First-principles data

| compound | space group | case | functional | remark | result | measured |
|---|---|---|---|---|---|---|
| SnRuBa2O6 | P4/mmm | - | GGA-PBE | - | net moment 0.22 μB per atom | - |
| ordered Hf0.5Zr0.5S2 | P-3m1 | (0001) biaxial strain, ε = +4.5% | PBE+D3(BJ) | - | lattice constant a 3.779 Å; lattice constant c 11.24 Å; density 4.755 g/cm³; mean distance to the nearest neighbour 2.581 Å; shortest distance from Zr to its first shell of neighbours 2.588 Å; longest distance from Zr to its first shell of neighbours 2.588 Å | - |
| InLiTl2Cl6 | P-3m1 | uniaxial [0001] strain of -1% | GGA-PBE | - | volume 28.5 Å³ per atom | - |
| NiPtGe | P3m1 | - | PET-OMat-S (machine-learned potential) | - | shear modulus (Hill average) 35.95 GPa; Young's modulus (Hill average) 99.54 GPa; elastic constant C11 239.6 GPa; elastic constant C12 155.3 GPa; elastic constant C13 116.3 GPa; elastic constant C33 136.4 GPa | - |
| AgInO | Cmme | - | GGA-PBEsol | - | energy of formation -0.29 eV per atom | - |
| CrNb3Hf3N7 | Cm | - | GGA-PBE | - | density of states within about 0.4 eV of the Fermi level 0.321 states/eV per atom | - |
| InLiCs2I6 | P4/mmm | - | MACE-MPA-0 (machine-learned potential) | - | energy of formation -1.18 eV per atom | - |
| BiSbSe3 | - | two-dimensional structure, +4% in-plane biaxial strain | rev-vdW-DF2 | doubtful | ionization potential 6.17 eV | - |
| CuTa | R-3m | - | r²SCAN | - | lattice constant a 2.781 Å; lattice constant c 13.77 Å; density 13.21 g/cm³; mean distance to the nearest neighbour 2.781 Å; shortest distance from Cu to another atom 2.781 Å | - |
| SnSi3Ge4 | Amm2 | -3% biaxial strain in the (001) plane | CHGNet 0.3.0 (machine-learned potential) | - | lowest optical phonon at the zone centre (negative if imaginary) 28.27 cm⁻¹ | - |
| Ge3Si | P63mc | +3% shear strain between [0001] and [1-100] | GGA-PBEsol | - | lowest optical phonon at the zone centre (negative if imaginary) 49.66 cm⁻¹ | - |
| Cu5Ni2 | C2/m | (001) biaxial strain, ε = -3% | GGA-PBE | - | density of states within about 0.2 eV of the Fermi level 0.593 states/eV per atom; energy relative to the unstrained cell 16.34 meV/atom; mean in-plane stress, positive in tension -7.578 GPa | - |
| TaS2 | - | two-dimensional structure | rev-vdW-DF2 | - | density of states within about 0.2 eV of the Fermi level 0.760 states/eV per atom; mean in-plane Young's modulus of the sheet 105.5 N/m | - |
| Al8NAs4Sb3 | P3m1 | at 1.5 GPa | GGA-PBEsol | - | change in volume -2.146 % | - |
| alpha-cristobalite SiO2 | - | uniaxial [001] strain of +1% | GGA-PBEsol | - | lattice constant a 5.053 Å; lattice constant c 7.107 Å; density 2.199 g/cm³; mean distance to the nearest neighbour 1.620 Å; shortest distance from O to its first shell of neighbours 1.620 Å; longest distance from O to its first shell of neighbours 1.620 Å | unstrained SiO2 (P41212): a = 4.978, c = 6.948 Å (diffraction); unstrained SiO2 (cristobalite, P41212): density = 2.3 g/cm³ (listed as specific gravity) |
| Co6NbTi | P4/mmm | (001) biaxial strain, ε = +1.5% | r²SCAN | - | density of states within about 0.2 eV of the Fermi level 0.832 states/eV per atom; energy relative to the unstrained cell 5.359 meV/atom; mean in-plane stress, positive in tension 5.195 GPa | - |
| stannite-type SnZnCu2S4 | - | uniaxial [001] strain of -1.6% | GGA-PBEsol | - | energy relative to the unstrained cell 0.858 meV/atom; uniaxial stress, positive in tension -0.826 GPa | - |
| Li2K2OI2 | I4/mmm | - | GGA-PBEsol | - | volume 28.7 Å³ per atom | - |
| Nb3Ta3C2S4 | P-3m1 | - | GGA-PBEsol | - | volume 14.0 Å³ per atom | - |
| ordered W0.5Mo0.5S2 | - | two-dimensional structure, uniaxially strained in-plane by +1%, normal to a shortest lattice vector | HSE06@PBE | - | ionization potential 6.00 eV | - |
| ordered Si0.25Ge0.75O2 | C2 | uniaxial [100] strain of +1% | GGA-PBEsol | - | mean electron mass 0.50 electron masses | - |
| CuCo5Se8 | F-43m | - | GGA-PBEsol | - | volume 16.7 Å³ per atom | - |
| RuO2 | P42/mnm | +1.2% biaxial strain in the (001) plane | PET-MAD-S 1.6 (machine-learned potential) | - | volume 10.6 Å³ per atom | unstrained RuO2 (P42/mnm): volume = 10.45 Å³/atom (diffraction) |
| Ga2CS | P3m1 | (10-10) biaxial strain, ε = +3.6% | DFT-LDA | - | energy relative to the unstrained cell 23.29 meV/atom; mean in-plane stress, positive in tension 6.139 GPa | - |